Simulation summary

HfWZr2Si4 (space group Pm) (-3% uniaxial strain along [010]) was studied in PBEsol, where its cell length a equals 5.170 angstrom, its unit-cell parameter b equals 3.654 angstrom, its cell parameter along the c axis equals 6.793 angstrom, its mass density equals 8.505 g/cm³, its mean nearest-neighbour distance equals 2.520 angstrom and its distance from hafnium to the closest atom in its first coordination shell equals 2.678 angstrom.
Within SevenNet-l3i5 (machine-learned potential), Al2LuYO6 (space group P2_1/c, #14) is found to have a Hill-averaged shear modulus G_H of 61.65 GPa, a Hill Young's modulus E_H of 160.2 GPa, a Poisson's ratio (Hill) of 0.299, a polycrystalline longitudinal sound velocity of 6.182 km s⁻¹, an aggregate shear-wave velocity V_S of 3.308 km s⁻¹ and a Θ_D (elastic) of 477.9 K.
Within HSEsol, TiZrZn2O6 (space group C2/m, #12) ((001)-plane biaxial strain: +1%) is found to have a computed smallest valence-to-conduction band gap at the same k-point of 4.129 eV.
Within PBE, phase III potassium nitrate (+2% uniaxial deformation along [1-100]) is found to have a static relative permittivity of 5.1. Experiment gives unstrained KNO3 (Pnma) a static permittivity of 5 (298 K, at 60 MHz).
Within PBEsol, TiSnPb2O6 (space group Pmm2, #25) (strained +6.75% in shear between [100] and [001]) is found to have a CBM effective mass of 0.73 m₀.
Au6NaRbS4 (space group Cm, #8) was studied in PBE, where its hole eff. mass (directional harmonic avg.) equals 1.885 m₀.
Within MACE-MPA-0+D3(BJ) (machine-learned potential), Ga4ZnCdO8 (space group F-43m, #216) is found to have a formation energy per atom of -1.92 eV per atom.
rock-salt zirconium nitride was studied in r²SCAN, where its cell volume per atom equals 12.1 Å³/atom. In experiments on it, the volume is 11.99 Å³/atom (diffraction).
Pb3Si (space group P3m1, #156) was studied in PBEsol, where its bulk modulus equals 34 GPa.
Within PBE, GeSi2O6 (space group C2, #5) (strained +3% in shear between [100] and [010]) is found to have a strain energy E_s of 1.157 meV/atom and a shear stress of 0.879 GPa.
Within MACE-MPA-0 (machine-learned potential), RuTiPb2O6 (space group P4/mmm, #123) is found to have a bulk modulus of 177 GPa.
Within PBE+D3(BJ), AlBNP (space group Pmm2, #25) is found to have a DOS within ~0.2 eV of E_F of 0.158 states/eV per atom and an avg. Fermi velocity v_F of 8.448 10⁵ m/s.
fcc gold was studied in optB88-vdW, where its bulk modulus equals 147 GPa. Experiment gives it a bulk modulus of 173.2 GPa (fcc, 293 K).
Within PBE, C15 NbCo2 (space group Fd-3m) (remark: doubtful) is found to have a net spin moment of 0.04 μB per atom.
Within rVV10, AlSrSiH (space group P3m1, #156) is found to have a computed E_g of 0.73 eV. Measurements on it find a band gap of 0.63 eV (powder, optical absorption).
rhombohedral lanthanum aluminate (at a pressure of 6 GPa) was studied in PBE, where its computed smallest valence-to-conduction band gap at the same k-point equals 4.019 eV. Experimentally, LaAlO3 (R-3c) at ambient pressure has a band gap of 5.6 eV (single crystal, optical measurement).
Mn2Nb Laves phase was studied in MACE-MPA-0 (machine-learned potential), where its cell volume per atom equals 13.2 Å³/atom.
MnFeCo2Ni4 (space group Pmm2) was studied in PBEsol, where its largest Mn–ligand distance in the first coordination shell equals 2.495 angstrom.
ZB indium phosphide ((001)-plane biaxial strain: -3%) was studied in LDA, where its cell volume per atom equals 24.2 Å³/atom. In experiments on unstrained InP (F-43m), the volume is 25.41 Å³/atom (diffraction).
HfSe2 (hafnium diselenide) (space group P4_2/nmc, #137) (at a pressure of 1 GPa) was studied in HSE06, where its computed E_g equals 0.82 eV. In the lab, HfSe2 (CdI2-type layered hexagonal, P-3m1) at ambient pressure shows a band gap of 1.22 eV (single crystal, 300 K, optical absorption).
ScIn3O6 (space group R32, #155) was studied in SevenNet-0 (machine-learned potential), where its aggregate shear-wave velocity V_S equals 3.020 km s⁻¹ and its Θ_D (elastic) equals 429.4 K.
Within PET-OMAD-S+D3(BJ) (machine-learned potential), Mo2SSe2Te (space group P2_1/m, #11) ((001)-plane biaxial strain: +2.4%, cell clamped out of plane) is found to have a strain energy E_s of 15.35 meV/atom and an avg. in-plane stress (+ = tension) of 5.057 GPa.
Hf2Ge (space group I4/mcm, #140) was studied in RPBE, where its DOS within ~0.2 eV of E_F equals 0.383 states/eV per atom.
Within MACE-MPA-0 (machine-learned potential), Zn2Cd2S3Se (space group P3m1, #156) ((0001)-plane biaxial strain: +0.5%) is found to have a lowest optical phonon frequency at Γ (imaginary shown as negative) of 18.76 1/cm.
zircon-type ScPO4 (space group I41/amd) (+1% biaxial strain in the (001) plane, other dimensions held) was studied in rSCAN (remark: doubtful), where its CBM effective mass equals 4.69 m₀.
Ni9LaGd2 (space group R-3m, #166) was studied in PBE+U, where its net spin moment equals 1.11 μB per atom.
Within PBEsol, Ga2MnSiO6 (space group P-6m2, #187) (at a pressure of 9 GPa) is found to have a net spin moment of 0.42 μB per atom.
Mg2NaAs2 (space group R-3m, #166) was studied in rev-vdW-DF2, where its ρλ along the c-axis equals 12.57 10⁻¹⁶ Ω m².
LiAgIn2Se4 (space group I-4) was studied in PET-OMat-S (machine-learned potential), where its formation energy per atom equals -0.66 eV per atom.
MoWS3Se (space group R3m, #160) ((0001)-plane biaxial strain: -3%) was studied in GFN1-xTB (tight binding), where its computed smallest valence-to-conduction band gap at the same k-point equals 0.963 eV.
PtBaSi3 (space group I4mm, #107) (-1% uniaxial deformation along [001]) was studied in PET-MAD-S 1.6 (machine-learned potential), where its cell volume per atom equals 19.6 Å³/atom.
Within PBE, NbAl3C4 (space group Cmmm, #65) is found to have a cell volume per atom of 10.2 Å³/atom.